Calculated properties

HSE06 predicts that Cu on the Ge site (Cu$_{Ge}$) in Zr$_3$GeO$_8$ in I-42m (site fraction 1/4) has a computed max. energy gap near E$_F$ of 3.412 eV, a computed ε(lowest unoccupied) − ε(highest occupied) of 1.752 eV, a net μ$_{spin}$ per cell of 3 μB and a maximum local spin moment of 1.098 μB. HSE06 predicts that Hg on the Ga site (Hg$_{Ga}$) in InGa$_4$Sb$_5$ in I-4 (site fraction 1/12) has a computed max. energy gap near E$_F$ of 0.398 eV and a computed ε(lowest unoccupied) − ε(highest occupied) of 0.000 eV. WC gives Hf substituting for Ga (4-fold site) in Ca2Ga2O5 in Ima2 (1 in 8) a computed max. energy gap near E$_F$ of 2.097 eV and a computed ε(lowest unoccupied) − ε(highest occupied) of 0.000 eV. PBEsol predicts that Te on the S site (Te$_{S}$) in chalcopyrite AgInS$_2$ (site fraction 1/16) has a computed max. energy gap near E$_F$ of 0.233 eV and a computed ε(lowest unoccupied) − ε(highest occupied) of 0.233 eV. Experiment gives undoped AgInS2 (I-42d) a band gap of 1.87 eV (300 K). PBEsol gives Ga on the Os site (Ga$_{Os}$) in Rb$_2$OsF$_2$Br$_4$ in C2/m (site fraction 1/4) (remark: doubtful) a computed max. energy gap near E$_F$ of 0.892 eV. HSE06 gives SnGe$_5$Te$_6$ in Pm a computed max. energy gap near E$_F$ of 0.714 eV and a computed ε(lowest unoccupied) − ε(highest occupied) of 0.714 eV. r2SCAN gives Li on the Na site (Li$_{Na}$) (site 2 of 2) in alpha-NaVO$_3$ (site fraction 1/8) a computed max. energy gap near E$_F$ of 3.557 eV and a computed ε(lowest unoccupied) − ε(highest occupied) of 3.557 eV. When undoped NaVO3 (C2/c) is measured, the band gap is 3.1 eV (powder, 295 K, diffuse reflectance). r2SCAN predicts that a neutral vacancy on the Te sublattice (V$_{Te}$) (next to 4 Hg) in CdHg$_3$Te$_4$ in P-4m2 (32-atom host supercell) has a computed max. energy gap near E$_F$ of 0.610 eV and a computed ε(lowest unoccupied) − ε(highest occupied) of 0.610 eV. RS-DDH gives YScN$_2$ in P2/m a computed max. energy gap near E$_F$ of 0.754 eV and a computed ε(lowest unoccupied) − ε(highest occupied) of 0.754 eV. DD-RSH-CAM gives Y2C3N6 in C2/m a computed max. energy gap near E$_F$ of 4.616 eV and a computed ε(lowest unoccupied) − ε(highest occupied) of 4.616 eV. HSE06 predicts that a neutral Zn interstitial in Cd5ZnS2Te4 in Pm (24-atom cell) has a computed max. energy gap near E$_F$ of 0.724 eV. PBEsol predicts that Cd on the Tl site (Cd$_{Tl}$) (next to 3 F and 3 O) in Tl$_3$TeO$_3$F$_3$ in R3 (site fraction 1/9) (remark: doubtful) has a computed max. energy gap near E$_F$ of 0.722 eV.